At the GGA-PBEsol level, In4Ga2P3As3 (P-4m2) shows a bulk modulus K of 65 GPa.

At the GGA-PBEsol level, ordered Cu2In0.5Al0.5 (C2/m) shows a near-Fermi-level density of states (DOS, window half-width ≈ 0.2 eV) of 0.221 states/eV per atom, a GH of 47.53 GPa, a Young's modulus (Voigt–Reuss–Hill average) of 127.2 GPa, a Poisson's ratio νH in the Hill approximation of 0.339, an isotropic aggregate VP of 4.879 km/s and a transverse sound velocity vt of the polycrystalline aggregate of 2.410 km/s.

At the GGA-PBEsol level, Pd2CoNiSb8 (P-1) shows an atomic volume of 21.1 Å³ per atom.

At the GGA-PBEsol level, Mo (Im-3m) (-1.5% biaxial strain in the (111) plane) shows an atomic volume of 15.1 Å³ per atom. Experimentally, unstrained Mo (Im-3m) has a volume of 15.59 Å³/atom (diffraction).

At the DFT-LDA level, ordered Ba0.25Sr0.75Se0.25Te0.75 (Amm2) shows a hole effective mass (harmonic mean over directions) of 0.353 m_e.

At the HSE12 level, CuAgB2S4 (I-4) shows a calculated direct gap Eg,dir of 3.399 eV.

At the rVV10 level, LiTlO (P63mc) (remark: without LO-TO splitting) shows an ω_max(Γ) of 493 cm-1.

According to HSE, ordered Mo0.5W2.5Ir2Ni (Cm) (+2.4% biaxial strain in (001), no Poisson relaxation) has a near-Fermi-level density of states (DOS, window half-width ≈ 0.4 eV) of 0.588 states/eV per atom.

At the optB88-vdW level, P1 Rb1 Zn1 (P-6m2) shows a hole effective mass (harmonic mean over directions) of 0.234 m_e, a GH of 31.83 GPa, a Young's modulus (Voigt–Reuss–Hill average) of 78.19 GPa, an elastic constant C11 of 110.4 GPa and an elastic constant C12 of 31.92 GPa.

According to GGA-PBEsol, Cl6 Cu1 Li1 Pb2 (R3) has a calculated density of 4.544 g/cm3, an avg. NN distance rNN of 2.426 Å and a length of lattice vector a of 6.878 Å.

At the r²SCAN level, Al3 As4 Bi3 In4 (R3m) (at the lattice parameters of In4Al3As4Sb3) shows a near-Fermi-level density of states (DOS, window half-width ≈ 0.4 eV) of 0.078 states/eV per atom.

At the GGA-PBEsol level, Hf8 Pd1 Ru3 (P4/mmm) shows a lowest zone-center optical phonon frequency (negative if imaginary) of 35.55 cm-1.